Calculated properties

Compound  Symmetry  Case  experiment  Method  Remark  Result
orthorhombic KBiZr2O6  Pmm2  -  -  DFT-PBE  -  volumetric mass density 5.897 g/cm3; average nearest-neighbour interatomic distance 2.157 Å; lattice parameter a 4.144 Å; lattice constant b 8.415 Å; lattice constant c 4.252 Å; average distance from the Zr site to its 6 nearest neighbors 2.125 Å
monoclinic HfNiGeSi  Pm  -2.4% biaxial strain parallel to (001)  -  SCAN  -  N(E) within ~0.2 eV of E_F 0.501 states/eV per atom
ice VIII (H2O)  -  -  H2O (ice, P63/mmc): optical gap 7.4 eV (ultraviolet absorption edge)  HSE06@PBE  -  calculated E_g^dir 7.537 eV
rhombohedral ScAlIn2O6  R3  -1.2% biaxial strain parallel to (10-10)  -  DFT-PBEsol  -  electron effective mass m* 0.32 m_e
CrMoO6  -  2D sheet, -0.5% in-plane biaxial strain  -  DFT-HSE06  -  calculated E_g^dir 2.776 eV
rhombohedral HfMoCSi  R3m  -  -  DFT-PBEsol  -  E_f -0.4 eV atom⁻¹
tetragonal LaOF  P4/nmm  -  -  DFT-PBEsol  -  min. optical phonon freq. at Γ (imag. as negative) -47.44 cm⁻¹; direction-averaged optical dielectric constant 3.733; long-wavelength refractive index n_∞ averaged over polarisation directions 1.932; optical birefringence (extraordinary minus ordinary) -0.097
In2GaAlO6  R3  -  -  MACE-MPA-0 (machine-learned potential)  -  compression modulus 180 GPa
orthorhombic SrCr2SnO6  Amm2  -  -  PBE+U  -  volume per atom 12 Å3/atom
Pb3Nb2O8  C2  -  -  PBE+U  -  volume per atom 17 Å3/atom
monoclinic WAs2O7  P2_1/c  +2.4% biaxial strain parallel to (010)  -  DFT-PBE  -  electron effective mass m* 1.02 m_e
tetragonal Cu3Se2  P4mm  -  Cu3Se2 (P-421m): formation enthalpy -96.8 kJ/mol (298.15 K, mean of direct synthesis calorimetry and electrochemical cell results)  rSCAN  doubtful: it includes the strain energy of another functional's geometry  E_f -0.1 eV atom⁻¹
hexagonal Zr6FeTe2  P-62m  shear strain of +1.5% between the [0001] and [11-20] directions  -  DFT-r2SCAN  -  average nearest-neighbour interatomic distance 2.793 Å; shortest Zr–X distance (X in the first shell) 2.571 Å; longest Zr–X distance (X = first-shell neighbor) 3.605 Å
orthorhombic WMoN2  Imm2  -  -  DFT-PBE  -  volume per atom 10 Å3/atom
SnTi2O6  C2  -  -  WC  -  E_f -2.5 eV atom⁻¹
tetragonal Sr2NbSnO6  P4/mmm  -  -  DFT-PBE  -  N(E) within ~0.2 eV of E_F 0.218 states/eV per atom
hexagonal MoWS4  P-6m2  -2% biaxial strain parallel to (0001)  -  GFN1-xTB (tight binding)  doubtful: it relaxed to a cell whose proportions differ from the given one's by over 8%  total energy per atom referenced to zero strain 9.622 meV/atom; average in-plane stress (tensile positive) -4.604 GPa
cubic Ag  Fm-3m  -  volume 17.05 Å³/atom (293 K, diffraction)  GFN1-xTB (tight binding)  -  volume per atom 19 Å3/atom
hexagonal LuCo6Ge6  P6/mmm  -  -  DFT-PBE  -  E_f -0.3 eV atom⁻¹
CdZn3O4  Cm  +2.4% biaxial strain in the (001) plane  -  PET-OMat-S (machine-learned potential)  -  total energy per atom referenced to zero strain 6.962 meV/atom; average in-plane stress (tensile positive) 3.361 GPa
orthorhombic Mg2Zn3O5  Imm2  -  -  PBE+D3(BJ)  doubtful: it includes the strain energy of another functional's geometry  E_f -2.0 eV atom⁻¹
tetragonal WMoCuAl5  P4/mmm  -1.5% biaxial strain parallel to (110)  -  SevenNet-l3i5 (machine-learned potential)  -  volume per atom 15 Å3/atom
orthorhombic NaCd  Pmmn  under uniaxial strain of +1.2% in the [100] direction  -  DFT-r2SCAN  -  N(E) within ~0.2 eV of E_F 0.375 states/eV per atom
hexagonal MnIn2TiO6  P-6m2  [11-20] axis strained by -3%, remaining dimensions unchanged  -  revPBE  -  magnetic moment 0.4 μ_B/atom
orthorhombic Zr2VN3  Immm  -  -  DFT-PBEsol  -  E_f -1.6 eV atom⁻¹
trigonal HgMn5Se2Te4  P3m1  -  -  DFT (LDA)  doubtful  N(E) within ~0.4 eV of E_F 0.336 states/eV per atom; spin polarisation in the vicinity of the Fermi level -30.37 %
rhombohedral TiTa2NbC4  R3m  +2% biaxial (0001) strain at constant perpendicular cell length  -  rev-vdW-DF2  -  calculated E_g 0.0 eV
monoclinic TaNbO5  P2/m  -1.5% biaxial strain parallel to (001)  -  DFT-PBEsol  -  lattice parameter a 6.688 Å; lattice constant b 3.798 Å; lattice constant c 7.713 Å; volumetric mass density 6.176 g/cm3; average nearest-neighbour interatomic distance 1.907 Å; shortest O–X distance (X in the first shell) 1.852 Å
cubic KI  Pm-3m  -  KI (Fm-3m): Young's modulus 14 GPa; KI (rock salt, Fm-3m): shear modulus 6.01 GPa (single crystal, 298 K, Hill average of single-crystal constants, ultrasonic pulse)  DFT (LDA)  -  G_H 9.57 GPa; polycrystalline Young's modulus (Hill) 24.59 GPa; elastic stiffness constant C11 43.16 GPa; elastic stiffness constant C12 7.01 GPa; elastic stiffness constant C44 6.07 GPa
monoclinic MgTiO3  C2/m  +3% biaxial (001) strain at constant perpendicular cell length  -  DFT-r2SCAN  -  electron effective mass m* 4.86 m_e
Si-III  -  -  Debye temperature 517 K (polycrystal, calorimetric, low-temperature heat capacity); Si (cubic, Fd-3m): transverse speed of sound 5.3 km/s  MACE-MPA-0 (machine-learned potential)  -  polycrystalline transverse sound velocity 4.441 km/s; Debye temperature from elastic constants 552.9 K
Li2GeWO6  R-3  +3.6% biaxial strain in the (10-10) plane  -  DFT (LDA)  -  calculated E_g^dir 2.753 eV